Relaxed structures from a DFT study of Cl on As's site in BAs (F-43m)

They can include metastable forms, forms that only their symmetry keeps from distorting, and reference structures, such as a clean host or a free molecule. Many lattices were held, and may come from another functional.

A supercell with the defect (31 As, 32 B and 1 Cl atoms, charge +2), relaxed in r2SCAN:
64
Lattice="0 9.573 0 -9.573 0 0 0 0 9.573" pbc="T T T"
B -4.775 0.001 0.002
B -2.401 2.389 0.003
B -9.568 4.797 0.004
Cl -8.373 1.102 1.195
As -3.59 1.196 1.196
As -5.965 3.607 1.216
As -1.215 3.608 1.176
As -8.376 5.985 1.196
As -3.59 5.985 1.196
As -5.967 8.358 1.176
As -1.213 8.358 1.217
B -2.404 0.001 2.39
B -4.778 2.389 2.39
B -7.185 4.797 2.388
B -2.405 4.796 2.407
B -4.782 7.174 2.4
B 0 7.169 2.393
B -7.094 9.469 2.478
B -0.164 2.549 2.558
As -5.977 1.214 3.595
As -1.222 1.175 3.615
As -8.356 3.608 3.608
As -3.595 3.593 3.594
As -5.981 5.983 3.591
As -1.202 5.985 3.595
As -8.397 8.359 3.605
As -3.591 8.372 3.592
B -9.571 0.001 4.797
B -7.183 2.389 4.794
B -2.406 2.405 4.799
B -4.786 4.789 4.786
B -0.014 4.796 4.798
B -7.172 7.174 4.79
B -2.396 7.18 4.789
B -4.785 9.564 4.787
As -8.376 1.196 5.983
As -3.59 1.194 5.983
As -5.979 3.592 5.978
As -1.201 3.592 5.987
As -8.376 5.985 5.983
As -3.59 5.983 5.983
As -5.98 8.372 5.981
As -1.199 8.372 5.984
B -7.182 0.001 7.168
B -9.57 2.389 7.171
B -4.773 2.405 7.166
B -7.166 4.796 7.168
B -2.393 4.789 7.179
B -4.783 7.18 7.176
B -0.007 7.174 7.174
B -2.394 9.564 7.178
As -5.958 1.175 8.351
As -1.202 1.214 8.37
As -8.396 3.607 8.358
As -3.585 3.592 8.372
As -5.977 5.985 8.37
As -1.199 5.982 8.374
As -8.356 8.358 8.359
As -3.589 8.372 8.373
B -7.018 2.545 9.411
B -0.087 9.466 9.485
B -4.775 4.796 9.559
B -7.179 7.169 9.572
B -2.398 7.174 9.565

A supercell with the defect (107 As, 108 B and 1 Cl atoms, charge +2), relaxed in r2SCAN:
216
Lattice="0 14.3596 0 -14.3596 0 0 0 0 14.3596" pbc="T T T"
B -9.555 0 -0.001
B -2.409 2.386 0.007
B -14.353 4.798 0.005
B -4.788 4.788 0.001
B -2.393 7.18 0.001
B -9.571 9.571 0
B -11.968 11.952 0.003
B -7.177 11.963 -0.001
Cl -13.01 1.211 1.181
As -8.366 1.196 1.197
As -3.605 1.196 1.197
As -10.745 3.609 1.215
As -5.984 3.592 1.197
As -1.219 3.612 1.18
As -13.162 5.994 1.198
As -8.371 5.988 1.199
As -3.597 5.99 1.195
As -10.767 8.376 1.197
As -5.984 8.376 1.197
As -1.199 8.376 1.197
As -13.163 10.758 1.196
As -8.37 10.763 1.195
As -3.597 10.762 1.199
As -10.744 13.142 1.177
As -1.219 13.141 1.216
As -5.984 13.159 1.197
B -2.41 0.006 2.387
B -9.555 2.394 2.393
B -4.792 2.396 2.396
B -11.968 4.801 2.389
B -7.177 4.79 2.394
B -2.412 4.805 2.411
B -9.571 7.182 2.393
B -4.789 7.183 2.397
B -0.001 7.185 2.395
B -11.964 9.57 2.395
B -7.178 9.571 2.395
B -2.394 9.572 2.392
B -14.354 11.954 2.388
B -9.56 11.955 2.401
B -4.789 11.965 2.392
B -7.176 14.358 2.395
B -11.851 14.276 2.476
B -0.182 2.584 2.586
As -10.745 1.216 3.611
As -5.984 1.197 3.593
As -1.219 1.177 3.612
As -13.145 3.622 3.622
As -8.369 3.595 3.596
As -3.601 3.594 3.595
As -10.765 5.989 3.595
As -5.985 5.987 3.593
As -1.2 5.994 3.595
As -13.163 8.377 3.593
As -8.375 8.377 3.592
As -3.593 8.379 3.592
As -10.767 10.765 3.59
As -5.984 10.768 3.592
As -1.2 10.766 3.593
As -13.18 13.161 3.591
As -8.37 13.161 3.592
As -3.596 13.159 3.594
B -14.354 0.005 4.799
B -4.789 0.001 4.788
B -11.969 2.39 4.801
B -7.177 2.394 4.79
B -2.411 2.412 4.805
B -9.571 4.788 4.788
B -4.792 4.792 4.792
B -0.015 4.81 4.81
B -11.966 7.183 4.788
B -7.18 7.182 4.788
B -2.397 7.186 4.791
B -9.571 9.572 4.789
B -4.788 9.574 4.788
B 0.001 9.573 4.787
B -11.955 11.966 4.786
B -7.178 11.964 4.788
B -2.394 11.966 4.787
B -9.56 14.352 4.798
As -13.163 1.197 5.994
As -8.37 1.199 5.989
As -3.597 1.194 5.991
As -10.766 3.594 5.989
As -5.984 3.592 5.987
As -1.2 3.595 5.995
As -13.16 5.994 5.994
As -8.375 5.985 5.986
As -3.592 5.986 5.987
As -10.768 8.377 5.985
As -5.984 8.377 5.985
As -1.198 8.379 5.986
As -13.164 10.77 5.982
As -8.375 10.768 5.984
As -3.592 10.768 5.984
As -10.767 13.163 5.988
As -5.984 13.161 5.985
As -1.2 13.159 5.987
B -2.394 0.001 7.181
B -9.571 2.393 7.182
B -4.789 2.398 7.183
B -0.001 2.396 7.185
B -11.966 4.789 7.183
B -7.18 4.789 7.181
B -2.397 4.791 7.186
B -9.572 7.181 7.18
B -4.788 7.181 7.181
B -0.003 7.184 7.184
B -11.963 9.574 7.178
B -7.179 9.573 7.18
B -2.395 9.573 7.18
B -9.571 11.964 7.18
B -4.788 11.965 7.179
B 0.001 11.966 7.179
B -11.964 14.358 7.183
B -7.178 14.358 7.181
As -10.767 1.196 8.377
As -5.984 1.196 8.377
As -1.199 1.196 8.377
As -13.162 3.592 8.378
As -8.375 3.591 8.377
As -3.592 3.592 8.38
As -10.767 5.984 8.377
As -5.983 5.984 8.377
As -1.198 5.985 8.38
As -13.162 8.376 8.376
As -8.375 8.376 8.376
As -3.591 8.376 8.377
As -10.768 10.768 8.376
As -5.984 10.768 8.376
As -1.198 10.766 8.374
As -13.163 13.16 8.375
As -8.375 13.161 8.376
As -3.593 13.16 8.374
B -9.571 0 9.571
B -11.963 2.395 9.569
B -7.177 2.396 9.571
B -2.393 2.393 9.572
B -14.358 4.787 9.574
B -9.57 4.789 9.572
B -4.787 4.788 9.574
B -11.963 7.179 9.573
B -7.179 7.181 9.572
B -2.395 7.179 9.573
B -9.572 9.572 9.571
B -4.788 9.571 9.571
B -0.003 9.568 9.568
B -11.966 11.964 9.57
B -7.18 11.964 9.571
B -2.397 11.961 9.566
B -4.789 14.356 9.569
B -0.001 14.357 9.568
As -13.162 1.195 10.759
As -8.371 1.194 10.765
As -3.597 1.198 10.763
As -10.766 3.59 10.765
As -5.983 3.591 10.769
As -1.199 3.592 10.767
As -13.163 5.982 10.771
As -8.374 5.984 10.769
As -3.591 5.983 10.77
As -10.767 8.375 10.768
As -5.983 8.375 10.769
As -1.198 8.373 10.768
As -13.16 10.759 10.759
As -8.375 10.767 10.767
As -3.592 10.766 10.767
As -10.765 13.158 10.764
As -5.985 13.16 10.766
As -1.2 13.157 10.758
B -0.016 11.943 11.943
B -2.411 14.341 11.948
B -11.968 0.004 11.952
B -7.177 -0.001 11.963
B -14.353 2.388 11.955
B -9.56 2.402 11.955
B -4.788 2.392 11.965
B -11.954 4.787 11.965
B -7.177 4.789 11.964
B -2.393 4.786 11.967
B -14.358 7.179 11.966
B -9.57 7.181 11.963
B -4.787 7.179 11.965
B -11.966 9.57 11.964
B -7.18 9.571 11.964
B -2.397 9.566 11.961
B -9.571 11.965 11.964
B -4.792 11.961 11.96
As -10.745 1.178 13.143
As -1.219 1.213 13.141
As -13.145 13.131 13.131
As -5.984 1.196 13.16
As -13.176 3.591 13.162
As -8.369 3.592 13.161
As -3.595 3.593 13.16
As -10.766 5.987 13.163
As -5.983 5.984 13.162
As -1.199 5.985 13.161
As -13.162 8.375 13.161
As -8.375 8.376 13.161
As -3.592 8.373 13.161
As -10.766 10.763 13.158
As -5.984 10.765 13.16
As -1.2 10.757 13.158
As -8.369 13.157 13.157
As -3.601 13.158 13.158
B -0.182 14.167 14.169
B -11.863 2.464 14.288
B -2.411 11.948 14.34
B -7.176 2.395 14.357
B -9.56 4.797 14.351
B -11.963 7.183 14.357
B -7.177 7.181 14.357
B -4.789 9.569 14.355
B -0.001 9.568 14.357
B -4.792 14.357 14.357

A supercell with the defect (31 As, 32 B and 1 Cl atoms, charge +2), relaxed in HSE06 with r2SCAN's correction to the forces for the k-mesh:
64
Lattice="0 9.5368 0 -9.5368 0 0 0 0 9.5368" pbc="T T T"
B -4.76 0.003 0.004
B -2.391 2.381 0.004
B -9.534 4.776 0.005
B -7.156 7.146 0.005
As -3.577 1.191 1.195
As -5.933 3.604 1.219
As -1.192 3.572 1.176
As -8.346 5.958 1.195
As -3.577 5.959 1.197
As -5.963 8.344 1.176
As -1.222 8.314 1.218
Cl -8.351 1.192 1.328
B -2.394 0.003 2.383
B -4.755 2.383 2.384
B -7.154 4.78 2.384
B -2.38 4.765 2.39
B -9.534 7.141 2.384
B -4.771 7.156 2.391
B -0.05 2.439 2.466
B -7.091 9.479 2.475
As -5.945 1.212 3.597
As -1.208 1.171 3.596
As -8.323 3.589 3.596
As -3.575 3.577 3.582
As -5.959 5.961 3.582
As -1.195 5.955 3.581
As -8.367 8.328 3.597
As -3.579 8.34 3.581
B -7.148 2.388 4.781
B -2.385 2.391 4.771
B -4.764 4.772 4.767
B -0.005 4.771 4.771
B -2.387 7.148 4.765
B -7.145 7.15 4.772
B -4.763 9.53 4.772
B -0.001 9.535 4.779
As -8.345 1.191 5.958
As -3.577 1.192 5.958
As -5.955 3.582 5.962
As -1.195 3.577 5.961
As -8.345 5.959 5.958
As -3.577 5.959 5.962
As -5.959 8.341 5.961
As -1.2 8.336 5.959
B -7.156 0.006 7.14
B -9.53 2.38 7.14
B -4.755 2.4 7.143
B -7.138 4.782 7.143
B -2.383 4.768 7.149
B -0.014 7.14 7.141
B -4.768 7.153 7.149
B -2.396 9.522 7.14
As -5.941 1.169 8.327
As -1.215 1.212 8.323
As -8.368 3.595 8.327
As -3.572 3.58 8.346
As -5.957 5.964 8.345
As -1.197 5.954 8.344
As -8.324 8.322 8.325
As -3.583 8.339 8.344
B -6.981 2.556 9.379
B -0.177 9.361 9.372
B -4.754 4.783 9.526
B -2.398 7.139 9.524
